First-principles data

Calculations on tetragonal rubidium hydrogen selenide (RbHSe) [P4/nmm, No. 129] with r2SCAN yield a formation energy from the elements of -0.80 eV/atom.
Calculations on rhombohedral Ca7Bi2S10 [R-3m, No. 166] with r²SCAN+rVV10 yield a formation energy from the elements of -1.94 eV/atom.
Calculations on cubic Ba2CrRuO6 [Fm-3m, No. 225] with r²SCAN+U yield a formation energy from the elements of -2.42 eV/atom.
With r²SCAN+U, we obtain for monoclinic K2CoVO4(OH) [P21, No. 4] a formation energy from the elements of -1.95 eV/atom.
Calculations on Eu2CdBi2 [Cmc21] with r²SCAN+rVV10 yield a formation energy from the elements of -0.85 eV/atom.
Calculations on hexagonal ThNiGe [P63mc, No. 186] with PBE yield a formation energy from the elements of -0.78 eV/atom.
With HSE06, we obtain for orthorhombic Sr3Ga2P4 [Pnnm, No. 58] a formation energy from the elements of -0.97 eV/atom.
With r2SCAN, we obtain for hexagonal NaLaGe [P-62m, No. 189] a formation energy from the elements of -0.58 eV/atom.
Calculations on Ni7Cu2Al5 [R-3m] with PBE yield a formation energy from the elements of -0.50 eV/atom.
Calculations on tetragonal Cs2GeI2Br2 [I4/mmm, No. 139] with r²SCAN+rVV10 yield a formation energy from the elements of -1.33 eV/atom.
Calculations on monoclinic NaAgZr2F11 [C2/m, No. 12] with r2SCAN yield a formation energy from the elements of -3.36 eV/atom.
With r2SCAN, we obtain for WMo2BC [Cmcm] a formation energy from the elements of -0.23 eV/atom.
Calculations on KRe3O2N4 [Amm2] with r²SCAN+rVV10 yield a formation energy from the elements of -0.76 eV/atom.
With r2SCAN, we obtain for tetragonal MoMn2Ge5 [P-4n2, No. 118] a formation energy from the elements of -0.01 eV/atom.
With r²SCAN+U, we obtain for monoclinic SrNi2(PO4)2·2H2O [C2/m, No. 12] a formation energy from the elements of -2.02 eV/atom.
Calculations on cubic Ti3Bi [Pm-3n, No. 223] with r2SCAN yield a formation energy from the elements of -0.18 eV/atom.
With r²SCANh, we obtain for LiAlO2 [I-42d] a formation energy from the elements of -2.96 eV/atom. In the lab, LiAlO2 (P41212) shows a formation enthalpy of -1190 kJ/mol (298 K, Kubaschewski's thermochemical tables).
Calculations on rhombohedral gallium germanium telluride (GaGeTe) [R-3m, No. 166] with PBE yield a formation energy from the elements of -0.25 eV/atom.
With r²SCAN+rVV10, we obtain for FeCrO2(OH)2 [Pm] a formation energy from the elements of -1.73 eV/atom.
Calculations on trigonal KAu3Po2 [P-3m1, No. 164] with r²SCAN+rVV10 yield a formation energy from the elements of -0.18 eV/atom.
Calculations on hexagonal CoNi5 [P-62m, No. 189] with r2SCAN yield a formation energy from the elements of 0.03 eV/atom.
Calculations on tetragonal Cr3Ir4O14 [P42/mnm, No. 136] with r²SCAN+U yield a formation energy from the elements of -1.52 eV/atom.
Calculations on tetragonal Ag2BeF4 [P-42m, No. 111] with r2SCAN yield a formation energy from the elements of -2.10 eV/atom.
With r2SCAN, we obtain for HfPtGa [F-43m] a formation energy from the elements of -0.90 eV/atom.
Calculations on tetragonal Ba2TiReO6 [P4/mmm, No. 123] with r2SCAN yield a formation energy from the elements of -2.88 eV/atom.
Calculations on rhombohedral Ni2GaSi3 [R3m, No. 160] with r2SCAN yield a formation energy from the elements of -0.38 eV/atom.
With rev-vdW-DF2, we obtain for rhombohedral NaDyS2 [R-3m, No. 166] a formation energy from the elements of -1.95 eV/atom.
With r2SCAN, we obtain for monoclinic GaP2H3 [Cc, No. 9] a formation energy from the elements of -0.12 eV/atom.
Calculations on tetragonal SrPbTi2O6 [P4mm, No. 99] with r²SCANh yield a formation energy from the elements of -3.01 eV/atom.
With r²SCAN+U, we obtain for Cs3CeF6 [Fm-3m] a formation energy from the elements of -3.48 eV/atom.
Calculations on monoclinic P8Cl [C2/m, No. 12] with r²SCAN+rVV10 yield a formation energy from the elements of -0.11 eV/atom.
With r2SCAN, we obtain for orthorhombic sodium gallium hydride (NaGaH4) [Ama2, No. 40] a formation energy from the elements of -0.16 eV/atom.